[DFT-r2SCAN] P2 Si1 Sn1 (I-42d, no. 122), fixed ZnSiP2 cell: mean density of states in a window of roughly ±0.2 eV centred on EF = 0.544 states/eV per atom
[rVV10] Se1 Sn1 Te1 (P-3m1, no. 164), (0001)-plane biaxial strain: +3%: V/N = 30 Å³/atom
[DFT-r2SCAN] As1 Ni1 Te1 (Pmn21, no. 31), fixed NiAsSe cell: mean nearest-neighbor separation = 2.345 Å, average of the 4 shortest interatomic distances from the Te site = 2.510 Å
[DFT-PBEsol] Nb3Pd (Pm-3n): calculated energy gap = 0.0 eV
[SCAN] RuPt (P4/nmm): mean density of states in a window of roughly ±0.2 eV centred on EF = 0.760 states/eV per atom, Fermi-surface average of vF = 5.953 10⁵ m/s
[DFT (LDA)] Au1 Ba2 In3 (Cm, no. 8): mean density of states in a window of roughly ±0.2 eV centred on EF = 0.728 states/eV per atom
[DFT-r2SCAN] Cd2 Hg1 Mg2 Te5 (Imm2, no. 44), (100)-plane biaxial strain: -1.6%: lattice parameter along the a axis = 4.698 Å, unit-cell edge length b = 22.73 Å, c = 6.387 Å, calculated density = 5.415 g/cc, mean nearest-neighbor separation = 2.791 Å, shortest Hg–X distance (X in the first shell) = 2.837 Å
[DFT (LDA)] CaNiZnSi2 (I-4m2): mean density of states in a window of roughly ±0.2 eV centred on EF = 0.369 states/eV per atom
[DFT-r2SCAN] Zn3SeTeS (Cc): V/N = 23 Å³/atom
[PBEsol+SOC] Co1 La1 P1 (I41md, no. 109), (001)-plane biaxial strain: -1.6%: mean density of states in a window of roughly ±0.2 eV centred on EF = 0.984 states/eV per atom
[DFT (LDA)] D022 VNi3 (I4/mmm): mean density of states in a window of roughly ±0.2 eV centred on EF = 0.649 states/eV per atom, Fermi-surface average of vF = 2.805 10⁵ m/s
[DFT-PBEsol] Au5 Cu1 Ga2 (I4/mmm, no. 139): V/N = 16 Å³/atom
[PET-OMAD-S (machine-learned potential)] SrPt2ZnMg (I-4m2): formation enthalpy = -0.7 eV atom⁻¹
[HSE12s] Cu2 Ge1 S3 (P31m, no. 157), fixed Cu2GeSe3 cell: calculated energy gap = 0.0 eV [expt.: unstrained Cu2 Ge1 S3 (Cc): band gap = 1.59 eV (exciton photoluminescence)]
[DFT-HSE06] scheelite-type LuVO4 (I41/a, no. 88), under 5 GPa: V/N = 11 Å³/atom [expt.: LuVO4 (I41/amd) at ambient pressure: volume = 12.80 Å³/atom (298 K, diffraction)]
[HSE03+SOC] Ga1 La1 Zn1 (Imm2, no. 44): mean density of states in a window of roughly ±0.2 eV centred on EF = 0.478 states/eV per atom